DFT results

At the DFT-PBEsol level, HfZrNi2GaSb in Fdd2 (remark: doubtful) shows a mean electron effective mass of 0.54 m_e.
According to HISS, FeBi2F8 in C2/m has a calculated gap between filled and empty levels of 4.084 eV and a largest spin moment on one atom of 3.583 μB.
According to DFT (LDA), ScSb3Se4S2 in Pm has a calculated band gap of 0.54 eV.
According to LDA (VWN), a film, in (001) orientation, of YMnGe (approximately 14 Å thick, indexed in the unit cell of the ordered structure) has a net magnetic moment of 0.66 μB/atom.
According to SCAN, Mg3CdS4 in P-43m has an energy of mixing from CdS and MgS in the F-43m structure of -0.469 meV/atom.
At the DFT (LDA) level, the (100) Pb5Se2Te3 surface in I4/mmm (film 4.5 angstroms in thickness) shows an electron affinity of 3.86 eV.
According to DFT-HSE06, HoH3O3 in P6_3/m has a largest spin moment on one atom of 3.942 μB.
According to GW (G0W0 from r2SCAN), Cu2WO4 in P-1 has a calculated widest gap near the Fermi level of 2.075 eV and a calculated gap between filled and empty levels of 2.075 eV. Measurements on Cu2WO4 (P1) find a band gap of 1.97 eV (powder, diffuse reflectance).
At the DFT-HSE06 level, the (11-20) surface of CrNbCN in R3m (9.2 Å film) shows a calculated band gap of 0.00 eV.
At the PBEsol+DMFT level, Co7Ni2 in P-31m shows a largest lasting moment of a d shell in the paramagnet of 0.981 μB, a largest instantaneous moment of a d shell of 1.662 μB and a mass enhancement of the quasiparticles of 2.324.
At the HISS level, substitutional Ta on the Mg site in Mg2VO4 in Fd-3m (1/8 substitution) shows a density of states within about 0.4 eV of the Fermi level of 0.089 states/eV per atom, a spin polarisation near the Fermi level of 100 %, a net spin moment of the cell of 7 μB and a largest spin moment on one atom of 1.582 μB.
At the DFT-r2SCAN level, CaLaRh4In2 in P-6m2 shows a volume of 20.4 Å³/atom.